First-principles data

[DFT-HSE06] β-Cl3NY2 in C2/m, #12, +2.4% uniaxial strain parallel to [010]: theoretical band gap E_g = 3.11 eV
[DFT-HSE06] C2WZr2 in P4/mbm, #127: theoretical band gap E_g = 0.00 eV
[DFT-PBEsol] AlBeIrTi in F-43m, #216: enthalpy of formation = -0.66 eV atom⁻¹
[MS1] fcc Au, +2.4% uniaxial strain parallel to [110] (remark: doubtful: the k-mesh, or the interpolation on it, may be too coarse): E_strained − E_unstrained = -1.330 meV atom⁻¹, uniaxial stress (+ tensile, − compressive) = -0.423 GPa
[vdW-DF2] In4PAsSb2 in Aem2 (remark: doubtful: it includes the strain energy of another functional's geometry): enthalpy of formation = -0.09 eV atom⁻¹
[DFT-HSE06] NaAlCr2O8 in C2/m: average distance from the Al site to its 6 nearest neighbors = 1.894 Å
[PET-OMat-S (machine-learned potential)] AgCo2Cu2 in I4mm, #107: lowest zone-center optical phonon frequency (negative if imaginary) = 87.53 cm-1
[HSE06+D3] Br4Si in C2/c, #15: d_avg (Br site to first-shell neighbours) = 2.190 Å
[WC] Cr3Si-type Mo3Si: theoretical band gap E_g = 0.00 eV [observed: band gap 0 eV (a metal, no gap)]
[MS-B86bl] IrMoTaV in F-43m, #216: enthalpy of formation = -0.37 eV atom⁻¹
[PET-MAD-S 1.6 (machine-learned potential)] Ge9Sn in I-4, -1.6% biaxial strain in the (001) plane: atomic volume = 23.7 Å3/atom
[PET-OMAD-S (machine-learned potential)] Au3InMg4 in R-3m, #166: Hill shear modulus = 21.87 GPa, Young's modulus (Voigt–Reuss–Hill average) = 59.66 GPa, C11 = 119.2 GPa, C12 = 61.13 GPa, C13 = 41.17 GPa, C33 = 131.4 GPa
[DFT-HSE06] AsCuPZr2 in P3m1, #156, at 2.5 GPa (remark: doubtful: the run may have ended in a false, metastable or unconverged electronic or spin state): atomic volume = 16.8 Å3/atom
[PET-OMat-S (machine-learned potential)] BiRhS in P213, #198, at 3 GPa: atomic volume = 19.5 Å3/atom
[DFT-r2SCAN] Pt3Se4Te4V in P3m1, #156, moments aligned ferromagnetically: magnetization M = 0.13 μ_B/atom
[DFT (LDA)] Al5Co2Ni in I4mm, #107, +1.2% uniaxial strain parallel to [100]: near-Fermi-level density of states (DOS, window half-width ≈ 0.2 eV) = 0.467 states/eV per atom
[HSEsol] Au8Cu2Mn in C2/m, #12: near-Fermi-level density of states (DOS, window half-width ≈ 0.4 eV) = 0.240 states/eV per atom, spin polarisation in the vicinity of the Fermi level = -2.30 %, maximum local spin moment = 4.482 μ_B
[DFT (LDA)] Br in Cmce, #64, at 1 GPa: atomic volume = 26.2 Å3/atom [observed: Br (Cmce) at ambient pressure: volume 32.25 Å³/atom (80 K, diffraction)]
[vdW-DF3-opt1] Sn2Si4GeC in Pm: near-Fermi-level density of states (DOS, window half-width ≈ 0.2 eV) = 0.112 states/eV per atom
[DFT-r2SCAN] OZn in P3m1, #156: unit cell dimension a = 3.231 Å, unit cell dimension c = 13.14 Å, mass density = 5.688 g/cm^3, mean NN distance = 1.975 Å, shortest O nearest-neighbour distance = 1.973 Å, longest O bond length in the first coordination shell = 1.978 Å [observed: OZn (zincite, P63mc): density 5.6 g/cm³]
[TPSSh] Cd3MgS2Se2 in R3m, #160, (0001) in-plane biaxial strain of +3%: theoretical band gap E_g = 1.05 eV
[DFT-r2SCAN] NO2SrTa in Ima2, #46, (001) in-plane biaxial strain of -3%: E_strained − E_unstrained = 33.81 meV atom⁻¹, half-trace of the in-plane stress tensor (compression negative) = -13.21 GPa
[PET-OMat-S (machine-learned potential)] C5CrSn4 in P3m1, #156 (remark: without LO-TO splitting): maximum zone-center phonon frequency (no LO-TO splitting) = 676 cm-1
[DFT-r2SCAN] CaGa6Ni2Pd2 in Amm2, #38: atomic volume = 15.8 Å3/atom
[DFT-PBEsol] BaTiSe3 in P3m1, +3% shear strain between [0001] and [11-20]: theoretical direct band gap = 0.620 eV [observed: unstrained BaTiSe3 (P31c): band gap 0.2 eV (lowest absorption edge in polarised infrared transmission)]
[DFT-PBEsol] Cd2HgMg2S4Se in C2, #5, C2 configuration, 61% heteroatomic pairs: atomic volume = 19.7 Å3/atom
[vdW-DF-cx] HfAg8 in I4/mmm: near-Fermi-level density of states (DOS, window half-width ≈ 0.2 eV) = 0.553 states/eV per atom
[PBEsol+D3(BJ)] GeS2 in P42/nmc, #137 (remark: doubtful: it relaxed to a cell whose proportions differ from the given one's by over 8%): effective mass of electrons = 0.20 m_0
[r2SCAN+SOC] Cd4MgS4Te in R3m, #160, +2.4% uniaxial strain parallel to [0001] (remark: doubtful: the gap is so narrow that the bands may be crossed or inverted): theoretical direct band gap = 0.017 eV
[DFT-PBEsol] Al2B6GaRu6 in C2/m, #12: mass density = 8.419 g/cm^3, mean NN distance = 2.125 Å, unit cell dimension a = 6.300 Å, b = 12.80 Å, unit cell dimension c = 4.044 Å, conventional unit cell angle β = 106.0 degrees
[DFT-HSE06] AsMg2N3 in Cmce, #64, keeping the Mg2PN3 lattice: theoretical direct band gap = 4.133 eV
[DFT-r2SCAN] AlGa2N2Sb in Imm2, #44: enthalpy of formation = -0.34 eV atom⁻¹